{"formula": "Cs3OsS4", "sg": "#139", "xc": "r2SCAN", "density ρ [g cm⁻³]": 4.433, "average nearest-neighbor distance ⟨d_NN⟩ [angstrom]": 2.746, "a-axis length [angstrom]": 8.177, "unit cell dimension c [angstrom]": 8.035, "mean distance between the Cs site and its first-shell neighbors [angstrom]": 3.670}
{"formula": "Ba2In7Sn", "sg": "#115", "case": "-1.5% uniaxial strain parallel to [110]", "xc": "PET-MAD-S 1.6 (machine-learned potential)", "cell volume per atom [Å³ per atom]": 30.3}
{"formula": "IrSb", "sg": "P63/mmc", "xc": "TM", "density of electronic states g(E) within roughly 0.2 eV on either side of the Fermi level [states/eV per atom]": 0.449, "mean carrier speed at the Fermi energy [10⁵ m/s]": 7.787}
{"formula": "Nb2MoPt", "sg": "#123", "xc": "r2SCAN", "density of electronic states g(E) within roughly 0.2 eV on either side of the Fermi level [states/eV per atom]": 0.868, "mean carrier speed at the Fermi energy [10⁵ m/s]": 4.039}
{"formula": "orthorhombic Bi2Se3", "sg": "Pnma", "case": "+1.5% uniaxial strain along [010], other dimensions held", "xc": "r2SCAN0", "computed VBM–CBM gap [eV]": 2.33, "measured": "unstrained Bi2Se3 (trigonal layered, R-3m): band gap = 0.2 eV (optical measurement)"}
{"formula": "MgTaBi", "sg": "#129", "xc": "LAK", "cell volume per atom [Å³ per atom]": 23.4}
{"formula": "MgHg3S4", "sg": "R3m", "case": "+3% biaxial strain in the (11-20) plane", "xc": "PBEsol", "cell volume per atom [Å³ per atom]": 25.5}
{"formula": "Al2Ga2SSe5", "sg": "#164", "xc": "BEEF-vdW", "remark": "without LO-TO splitting", "top zone-centre optical mode [cm^-1]": 378}
{"formula": "Sc4C2SbAs", "sg": "#187", "case": "+1% equibiaxial strain in (11-20), other strain components zero", "xc": "r2SCAN", "average nearest-neighbor distance ⟨d_NN⟩ [angstrom]": 2.481, "shortest center-to-vertex distance in the As coordination polyhedron [angstrom]": 2.792, "distance from arsenic to the furthest atom in its first coordination sphere [angstrom]": 2.814}
{"formula": "CaMgSb", "sg": "#139", "xc": "r2SCAN", "cell volume per atom [Å³ per atom]": 26.8}
{"formula": "WB4", "sg": "#71", "xc": "r2SCAN", "cell volume per atom [Å³ per atom]": 8.5, "measured": "WB4 (P63/mmc): volume = 7.42 Å³/atom (diffraction)"}
{"formula": "YNi4Ga2Al", "sg": "#166", "xc": "HISS", "computed VBM–CBM gap [eV]": 0.00}
{"formula": "KIrSe2", "sg": "P-3m1", "xc": "PBEsol", "minimum optical phonon frequency ω_min at the Γ point (imaginary modes negative) [cm^-1]": 95.32}
{"formula": "VTaSiC3", "sg": "#156", "case": "-0.5% uniaxial strain parallel to [1-100]", "xc": "r2SCAN", "computed VBM–CBM gap [eV]": 0.00}
{"formula": "TiMoNbO6", "sg": "#163", "xc": "r2SCAN", "remark": "not the ground state", "density ρ [g cm⁻³]": 5.474, "average nearest-neighbor distance ⟨d_NN⟩ [angstrom]": 1.989, "a-axis length [angstrom]": 5.123, "unit cell dimension c [angstrom]": 8.879, "average Nb-site bond length (6 nearest neighbors) [angstrom]": 1.992}
{"formula": "Cr7Ge", "sg": "#200", "xc": "PET-OMat-S (machine-learned potential)", "enthalpy of formation [eV atom⁻¹]": 0.01}
{"formula": "Li2ThBi2", "sg": "#164", "xc": "LDA (VWN)", "hole eff. mass (directional harmonic avg.) [m_e]": 0.275}
{"formula": "SrInSn4", "sg": "#71", "xc": "r2SCAN", "enthalpy of formation [eV atom⁻¹]": -0.27}
{"formula": "IrP", "sg": "#62", "xc": "LAK", "remark": "doubtful: it includes the strain energy of another functional's geometry", "enthalpy of formation [eV atom⁻¹]": -0.40}
{"formula": "YBiO3", "sg": "#164", "xc": "HSE06", "computed VBM–CBM gap [eV]": 3.18, "measured": "YBiO3 (defective fluorite-type cubic, Fm-3m): smallest direct gap = 3.6 eV (film, spectroscopic ellipsometry and optical transmission)"}
{"formula": "Mn2Co2PtNi3", "sg": "#12", "xc": "PBEsol", "remark": "not the ground state", "magnetization M [μB per atom]": 0.00}
{"formula": "V2IrRh", "sg": "#65", "case": "+5.4% [100]/[001] shear strain", "xc": "r2SCAN+SOC", "density of electronic states g(E) within roughly 0.2 eV on either side of the Fermi level [states/eV per atom]": 0.584}
{"formula": "Mn2Zn2N", "sg": "#123", "xc": "MACE-MPA-0 (machine-learned potential)", "VRH shear modulus G [GPa]": 37.37, "polycrystalline Young's modulus (Hill) [GPa]": 98.09, "stiffness matrix element C11 [GPa]": 107.1, "stiffness matrix element C12 [GPa]": 55.06, "stiffness matrix element C13 [GPa]": 66.94, "stiffness matrix element C33 [GPa]": 254.6}
{"formula": "LaPdZn2Si", "sg": "#44", "xc": "mBEEF", "density of electronic states g(E) within roughly 0.2 eV on either side of the Fermi level [states/eV per atom]": 0.467}
{"formula": "TeSe2", "sg": "#205", "xc": "HSE06+D3(BJ)", "density of electronic states g(E) within roughly 0.4 eV on either side of the Fermi level [states/eV per atom]": 0.138, "relative total energy (P41212 phase taken as zero) [meV/atom]": 61.07}
{"formula": "BeMnTe2", "sg": "#122", "xc": "LDA", "enthalpy of formation [eV atom⁻¹]": -0.02}
{"formula": "Ti4AlCN2", "sg": "#187", "xc": "SCAN", "computed VBM–CBM gap [eV]": 0.00}
{"formula": "LiAs3O8", "sg": "C2/m", "case": "-1.5% biaxial strain in the (001) plane", "xc": "G0W0+BSE", "ground-state direct-exciton binding energy [eV]": 0.670, "E_opt (first bright exciton) [eV]": 4.183, "BSE refractive index at 589 nm": 1.809}
{"formula": "Hf2ZrTiN4", "sg": "C2/m", "case": "-1% uniaxial strain along [100]", "xc": "MACE-MPA-0 (machine-learned potential)", "cell volume per atom [Å³ per atom]": 11.3}
{"formula": "Hf3Sn", "sg": "#223", "xc": "SG4", "cell volume per atom [Å³ per atom]": 21.1}
{"formula": "ilmenite-type LiNbO3", "sg": "#148", "case": "+0.75% uniaxial strain parallel to [1-100]", "xc": "G0W0+BSE", "ground-state direct-exciton binding energy [eV]": 0.992, "E_opt (first bright exciton) [eV]": 5.409, "BSE refractive index at 589 nm": 2.104, "measured": "unstrained LiNbO3 (trigonal, R3c): refractive index = 2.286 (at 633 nm)"}
{"formula": "CsYbS2", "sg": "P63/mmc", "xc": "MACE-MPA-0 (machine-learned potential)", "stiffness matrix element C44 [GPa]": 12.32, "VRH Poisson's ratio": 0.418, "polycrystalline longitudinal sound velocity [km/s]": 2.488, "S-wave velocity of the polycrystalline material [km/s]": 0.933, "elastic Debye temperature θ_D [K]": 100.4}